Computed values

WC run on Ni2PdSc3 (P4/mmm, no. 123), (110) surface plane, 4.5 Å film finished: workfunction = 2.7 eV
r2SCAN run on AlCuMg2 (P4mm, no. 99), (110) surface plane, 8.5 Å film finished: workfunction = 3.9 eV
rev-vdW-DF2 run on TaNb2WC4 (R3m), (11-20) surface, 6.3 Å film finished: workfunction = 4.4 eV
HISS run on CuHfMgZn (F-43m, no. 216), (110) surface plane, 4.5 Å film finished: workfunction = 3.9 eV
BEEF-vdW run on NiSiZr (I4/mmm, no. 139), (001) surface plane, 12.9 Å film finished: workfunction = 3.2 eV
HISS run on In5Sn6 (C2/m, no. 12), (110) surface plane, 10.8 Å film (remark: doubtful: the cells may differ in a second way, such as a distortion that only some of them made, so their differences needn't come from the stated change) finished: workfunction = 4.1 eV
optPBE-vdW run on N4Nb2VZr (Imm2, no. 44), (100) surface plane, 7.4 Å film finished: workfunction = 4.0 eV
HSE06 run on Co3Fe4Pd (I4/mmm, no. 139), (100) surface plane, 5.8 Å film finished: workfunction = 4.6 eV
r2SCAN run on Co2LaY (Amm2, no. 38), (010) surface plane, 4.0 Å film finished: workfunction = 2.7 eV
HISS run on O2Sb3Sr6 (I4/mmm, no. 139), (101) surface plane, 14.6 Å film finished: workfunction = 3.3 eV
SG4 run on FeSi2 (P4/mmm), (101) surface, 11.9 Å film finished: workfunction = 4.5 eV; vs experiment: FeSi2 (Cmce): work function 4.7 eV (film, ultraviolet photoelectron spectroscopy)
PBEsol run on Au2Sn3 (R-3c, no. 167), (10-11) surface plane, 8.8 Å film finished: workfunction = 4.3 eV
r2SCAN run on Cu2V3 (I4/mmm, no. 139), (001) surface plane, 13.7 Å film finished: workfunction = 4.6 eV
HSE06 run on Zr2AuB2 (Cmmm), (110) surface, 9.1 Å film finished: workfunction = 3.3 eV
PBEsol run on V2WSi2 (P4/mbm), (100) surface, 12.9 Å film finished: workfunction = 4.7 eV
HSE12s run on GeRh2Zn (Fm-3m, no. 225), (110) surface plane, 8.4 Å film finished: workfunction = 4.8 eV